First-principles data

formula, symmetry, case, measured, method, remark, calculated widest gap near the Fermi level [eV], calculated gap between filled and empty levels [eV]
AlB2P3, "P3m1, No. 156", -, -, optB86b-vdW, -, 0.243, 0.243
CsRbPb2Sn2O7, "P3, No. 143", "neutral interstitial Sn (Sn_i), 26-atom supercell", -, PBE+D3(BJ), -, 0.980, 0.980
InAl3PAs3, "Pm, No. 6", "neutral Al on the P site (Al_P), 32-atom supercell", -, PBEsol, "doubtful: the moment doesn't fit the electron count, so bands are partly filled on this k-mesh", 0.801, 0.000
HfGe2Si3N8, C2, "neutral Ge vacancy, 28-atom cell", -, PBE0@PBE, -, 2.663, 2.663
cubic perovskite CsCdF3, "Pm-3m, No. 221", "Cs-site Rb (Rb_Cs), 1/8 substitution", -, PBE0@PBE, -, 5.955, 5.955
SnPbGe2Se4, Pm, "Sb substituting for Ge (site 2 of 2), under +2.25% of biaxial strain in the (001) plane (on the ordered crystal's own axes), 1 in 8", -, WC, -, 0.519, 0.000
Hf2ZrSi3N8, P1, -, -, HSE06, -, 3.861, 3.861
LiBC, "P63/mmc, No. 194", -, -, mBJ, -, 1.655, 1.655
Mo2Se3Te, "P-3m1, No. 164", -, "Mo2Se3Te (alloy, P63/mmc): optical gap = 1.42 eV (1 layer, photoluminescence peak)", HSE06, -, 0.924, 0.924
Cd2ZnHgSSe3, "Pm, No. 6", -, -, r2SCAN, -, 0.716, 0.716
In2Al2AsSb3, "Pm, No. 6", -, -, HSE06, -, 0.960, 0.960
rhombohedral Al4C3, -, -, band gap = 3.0 eV (approximate value), HSE03, -, 1.933, 1.933